First-principles data

## Zn₂SiO₄ (P3̄m1, #164), substitutional N on the O site (4-fold site), 6.25% N
HSE12 results
computed maximum gap around the Fermi energy: 3.465 eV
computed HOMO-LUMO gap: 0.000 eV
total magnetic moment per cell: 1 Bohr magnetons
maximum spin magnetic moment on a single atom: 0.495 Bohr magnetons
experimental value: undoped Zn2SiO4 (willemite, R-3): band gap 5.4 eV

## Zn₂HfO₄ (C2/m, #12), substitutional Sb on the Zn site, 1 in 10
hybrid DFT (HSE06) results
computed maximum gap around the Fermi energy: 1.942 eV
computed HOMO-LUMO gap: 1.653 eV
total magnetic moment per cell: 1 Bohr magnetons
maximum spin magnetic moment on a single atom: 0.152 Bohr magnetons

## InAlO₃ (R3, #146), neutral Al vacancy (site 1 of 2), 40-atom cell
hybrid DFT (HSE06) results
computed maximum gap around the Fermi energy: 2.311 eV
computed HOMO-LUMO gap: 1.085 eV
total magnetic moment per cell: 3 Bohr magnetons
maximum spin magnetic moment on a single atom: 0.641 Bohr magnetons

## lithium niobate-type ZnGeO₃, substitutional Si on the Ge site, 1 in 8
DD-r2SCANH results
computed maximum gap around the Fermi energy: 4.902 eV
computed HOMO-LUMO gap: 4.902 eV

## Ba₃La₄O₉ (R3, #146), substitutional P on the O site (site 3 of 3), 1 in 18
DFT (r2SCAN) results
computed maximum gap around the Fermi energy: 1.612 eV
computed HOMO-LUMO gap: 0.591 eV

## Ga₃Al₃P₂As₄ (Pm, #6), substitutional Cd on the Ga site (site 1 of 3), 8.33% Cd
DFT (PBEsol) results
computed maximum gap around the Fermi energy: 1.080 eV
computed HOMO-LUMO gap: 0.000 eV

## BaNi₂As₂O₈ (R3̄, #148), substitutional P on the As site, 1 in 8
DFT (PBEsol) results
computed maximum gap around the Fermi energy: 1.038 eV
computed HOMO-LUMO gap: 1.038 eV

## ScAgP₂O₇ (C2, #5), neutral O vacancy (site 3 of 4), 33-atom cell
hybrid DFT (HSE06) results
computed maximum gap around the Fermi energy: 4.816 eV
computed HOMO-LUMO gap: 4.816 eV

## ordered CuGa₀.₅Al₀.₅Te₂ (I4̄, #82), substitutional Hg on the Ga site, 1 in 4
BEEF-vdW results
computed maximum gap around the Fermi energy: 0.612 eV
computed HOMO-LUMO gap: 0.000 eV
experimental value: CuGa0.5Al0.5Te2 (alloy, I-42d): band gap 1.42 eV (nanostructure)

## Tl₂Sn₂S₃ (C2/c, #15), neutral Sn vacancy, 28-atom cell
hybrid DFT (HSE06) results
computed maximum gap around the Fermi energy: 1.205 eV
computed HOMO-LUMO gap: 1.205 eV

## ordered Mg₀.₅Cd₀.₂₅Zn₀.₂₅S (I4̄2m, #121), substitutional Hg on the Cd site, 1 in 5
hybrid DFT (HSE06) results
computed maximum gap around the Fermi energy: 3.271 eV
computed HOMO-LUMO gap: 3.271 eV

## Bi₂OSF₂ (Pmc2₁, #26)
r2SCAN+D3(BJ) results
computed maximum gap around the Fermi energy: 2.831 eV
computed HOMO-LUMO gap: 2.831 eV

## pyrite-type SiN₂, substitutional Au on the Si site, 1 in 8
DD-RSH-CAM results
computed maximum gap around the Fermi energy: 2.693 eV
total magnetic moment per cell: 1 Bohr magnetons
maximum spin magnetic moment on a single atom: 0.310 Bohr magnetons

## YMnGeO₅ (P1̄, #2), substitutional Sb on the Ge site, 1 in 4
r2SCAN+rVV10 results
computed maximum gap around the Fermi energy: 1.085 eV
computed HOMO-LUMO gap: 1.085 eV

## BeCdZnTe₃ (P3m1, #156), neutral Cd on the Zn site, 24-atom cell
DD-PBE0 results
computed maximum gap around the Fermi energy: 1.911 eV
computed HOMO-LUMO gap: 1.911 eV

## TiTa₃O₆ (R3̄, #148), substitutional S on the O site (4-fold site), 1 in 24
DD-PBE0 results
computed maximum gap around the Fermi energy: 0.984 eV
computed HOMO-LUMO gap: 0.984 eV

## CaMg2Al2N4 (Cm), O substituting for N (site 3 of 4), 3.12% O
PBEsol+D3(BJ) results
computed maximum gap around the Fermi energy: 2.065 eV
computed HOMO-LUMO gap: 0.000 eV

## Na2CdSnO4 (P2/m), S substituting for O (next to 1 Cd, 3 Na and 2 Sn), 1 in 16
DD-r2SCANH results
computed maximum gap around the Fermi energy: 4.022 eV
computed HOMO-LUMO gap: 4.022 eV

## IrBiSe (P2₁3, #198), substitutional Sn on the Bi site, 1 in 8
hybrid DFT (HSE06) results
computed maximum gap around the Fermi energy: 1.070 eV
computed HOMO-LUMO gap: 0.000 eV

## Al5N3O3 (Pmm2), neutral O interstitial, 44-atom cell
DFT (PBEsol) results
computed maximum gap around the Fermi energy: 3.301 eV
computed HOMO-LUMO gap: 3.301 eV

## Pb₄SnSe₂Te₃ (Cm, #8), neutral Pb vacancy (site 1 of 4), 30-atom cell
hybrid DFT (HSE06) results
computed maximum gap around the Fermi energy: 0.547 eV
computed HOMO-LUMO gap: 0.304 eV

## ordered GeS₀.₂₅Se₀.₇₅ (Pm, #6), substitutional P on the S site (site 1 of 2), 1 in 4
rVV10 results
computed maximum gap around the Fermi energy: 0.812 eV
computed HOMO-LUMO gap: 0.000 eV
experimental value: GeS0.25Se0.75 (alloy, Pnma): band gap 1.27 eV (nanostructure, diffuse reflectance)

## ordered MoS₁.₂₅Se₀.₂₅Te₀.₅ (Pm, #6), substitutional Cl on the Te site (site 2 of 2), 1 in 4
HSE06+D3(BJ) results
computed maximum gap around the Fermi energy: 0.512 eV
computed HOMO-LUMO gap: 0.000 eV

## Ag₂Cr₂O₇ (C2/m, #12), substitutional vanadium on the Cr site, 1 in 6
hybrid DFT (HSE06) results
computed maximum gap around the Fermi energy: 1.151 eV
computed HOMO-LUMO gap: 0.260 eV
total magnetic moment per cell: 1 Bohr magnetons
maximum spin magnetic moment on a single atom: 0.230 Bohr magnetons

## ordered Mg₀.₆₂₅Zn₀.₃₇₅Se (Cmm2, #35), substitutional Bi on the Zn site (site 2 of 2), 1 in 6
DD-r2SCANH results
remark: doubtful
computed maximum gap around the Fermi energy: 1.414 eV

## PbN₂S₂ (P2₁2₁2₁, #19), neutral Pb vacancy, 40-atom cell
hybrid DFT (HSE06) results
computed maximum gap around the Fermi energy: 1.320 eV
computed HOMO-LUMO gap: 0.383 eV

## Ba3V2O8 (R-3m), Ru substituting for V, 1 in 8
DFT (r2SCAN) results
computed maximum gap around the Fermi energy: 2.204 eV
computed HOMO-LUMO gap: 0.000 eV
experimental value: undoped Ba3V2O8 (R-3m): band gap 3.8 eV (powder, diffuse reflectance)

## Mg4CdTe5 (Cm)
DFT (PBEsol) results
computed maximum gap around the Fermi energy: 1.642 eV
computed HOMO-LUMO gap: 1.642 eV

## LaCu4In (F-43m), Ba substituting for La, 1 in 4
hybrid DFT (HSE06) results
computed maximum gap around the Fermi energy: 0.288 eV
computed HOMO-LUMO gap: 0.000 eV

## ordered In₀.₃₇₅Ga₀.₁₂₅Al₀.₅As (Pm, #6), substitutional B on the Al site (site 2 of 4), 25% B
DD-r2SCANH results
computed maximum gap around the Fermi energy: 1.222 eV
computed HOMO-LUMO gap: 1.222 eV

## RbGaH₂ (Pnma, #62), substitutional Cs on the Rb site, 1 in 16
DD-PBE0 results
computed maximum gap around the Fermi energy: 2.529 eV
computed HOMO-LUMO gap: 2.529 eV

## β-FeB₄O₇
hybrid DFT (HSE06) results
remark: doubtful
computed maximum gap around the Fermi energy: 3.861 eV